Calculated properties

orthorhombic Ti2TaNb3 (Cmmm, #65) | TM | calculated band-gap energy 0.00 eV
orthorhombic ScLuTe3 (Cmc21, #36) | SOGGA11 | calculated band-gap energy 0.74 eV
InSCl (P21/m) | DD-RSH-CAM | calculated band-gap energy 4.42 eV
Cu2CdGeSe4 (I-4), on the lattice of Cu2ZnGeSe4 | HSE06 | calculated band-gap energy 1.17 eV; vs experiment: unstrained Cu2CdGeSe4 (I-42m): band gap 1.29 eV (300 K)
RhNi2Sn (P4/mmm) | HSE06 | calculated band-gap energy 0.00 eV
orthorhombic Al2In2NAsSb2 (Fmm2, #42) | HSE06 | calculated band-gap energy 0.00 eV
hexagonal copper(I) phosphide (Cu3P) (P6322, #182) | HSE06 | calculated band-gap energy 0.00 eV
Al3As2Sb (Imm2) | LDA | calculated band-gap energy 1.00 eV
CaZn2P2 (P-3m1) | optB88-vdW | calculated band-gap energy 0.95 eV
calcium titanate-type magnesium aluminate | PBEsol | calculated band-gap energy 5.07 eV
hexagonal NbPtSi (P63mc, #186) | HSE06 | calculated band-gap energy 0.00 eV
monoclinic Sr2ZnAsBi (P21/m, #11) | r²SCAN | calculated band-gap energy 0.51 eV